compound, space group, method, remark, volume per atom [Å³/atom], experimental value
LaPd6Sb, "P4/mmm, tetragonal", PET-MAD-S 1.6 (machine-learned potential), -, 17, -
SnCd4SeTe4, "Fmmm, orthorhombic", PET-MAD-S 1.6 (machine-learned potential), -, 28, -
TiAlCu6, "Pmm2, orthorhombic", r2SCAN, -, 12, -
Na5AgAs2, "C2/m, monoclinic", r2SCAN, -, 23, -
Sc3CuAl2, P4/mmm, SevenNet-0 (machine-learned potential), -, 19, -
RbTlS, "P3m1, trigonal", MACE-MPA-0+D3(BJ) (machine-learned potential), -, 33, -
InAl2As3, "Cc, monoclinic", r2SCAN, -, 25, -
SrNiGe2, "Cmmm, orthorhombic", PBEsol, -, 19, -
PdAuCuSn4, "P2/m, monoclinic", HSE06, -, 22, -
Na2LiCa6N3Se3, C2/m, PBEsol, doubtful: it relaxed to a cell whose proportions differ from the given one's by over 8%, 19, -
Bi3Sb5O14, "P1, triclinic", PBEsol, -, 15, -
Fe2CoPtB2, "Fmm2, orthorhombic", PBEsol, -, 10, -
ErSF, "P4/nmm, tetragonal", PBEsol, not the ground state, 16, volume = 15.94 Å³/atom (diffraction)
InSbTe3, "Cm, monoclinic", rVV10, -, 34, -
BaCaBi, P4/nmm, HSE06, -, 40, -
SrHN, "I4mm, tetragonal", r2SCAN, -, 14, -
TiVPt6, "P4/mmm, tetragonal", MACE-MPA-0 (machine-learned potential), -, 15, -
double perovskite La2CoPtO6, -, PET-OMat-S (machine-learned potential), -, 13, -
CdHgTe2, "Fdd2, orthorhombic", HSE06, -, 35, -
Cr2AlC, "R-3m, rhombohedral", PBEsol, -, 11, -
MgSc3Ir2, "P4/mmm, tetragonal", PET-MAD-S 1.6 (machine-learned potential), -, 19, -
Nb5Co, "P4/mmm, tetragonal", r2SCAN, -, 17, -
UNi2, P63/mmc, PBEsol, -, 14, volume = 14.69 Å³/atom (diffraction)
trigonal Na3InCl6, -, PBEsol, -, 26, -